Calculated properties

Cu₄SnSiS₆ [Cm]
functional: B1WC
computed energy gap: 1.4 eV
expt.: Cu2Sn0.5Si0.5S3 (alloy, Cc): band gap 1.4 eV

CdZn₃Te₄ [Pm], in the unit cell of MgZn₃Te₄
functional: DFT (PBEsol)
remark: doubtful
direction-averaged optical dielectric constant: 8.777
long-wavelength refractive index n∞ averaged over polarisation directions: 2.963

Mg₄ZnS₃Se₂ [Cm]
functional: BLYP
Zn₅S₃Se₂–Mg₅S₃Se₂ mixing energy (Cm endmembers as reference): 6.920 meV/atom

In6PSb5 [C222], at 1 GPa
functional: r2SCANh
cell volume per atom: 32 Å3/atom

β-Ga2O3 [C2/m], at 15 GPa
functional: DFT (r2SCAN)
computed direct band gap: 3.551 eV
expt.: Ga2O3 (β, C2/m) at ambient pressure: smallest direct gap 4.9 eV (ARPES)

InB₃Sb₂As₂ [Amm2], -1.5% isotropic strain within the (001) plane
functional: MACE-MPA-0 (machine-learned potential)
remark: without LO-TO splitting
maximum zone-center phonon frequency (no LO-TO splitting): 464 cm-1

ScSbO4 [P2/c]
functional: hybrid DFT (HSE06)
computed energy gap: 4.8 eV

Ta2Mo3Ni [R-3m]
functional: DFT (r2SCAN)
formation energy: 0.0 eV atom⁻¹